Calculated properties

Q: What does HSE03 give for a (010) surface slab of Ta2O5 (with a thickness of about 13 Å)?
A: The calculated minimum direct band gap is 3.054 eV.

Task: estimate the GGA-PBEsol result for the (001) surface of orthorhombic BaCl2 [Pnma] (4.7 Å film).
Answer: calculated minimum direct band gap 5.873 eV

Q: What does GGA-PBE give for an α-quartz-type CO2(0001) slab (slab thickness = 4.6 Å)?
A: The calculated minimum direct band gap is 5.618 eV.

In the lab, bulk CdGeAs2 (I-42d) shows a band gap of 0.53 eV.
Task: estimate the GGA-PBE result for a chalcopyrite CdGeAs2(110) slab [I-42d, no. 122] (slab thickness = 8.4 Å).
Answer: calculated minimum direct band gap 0.837 eV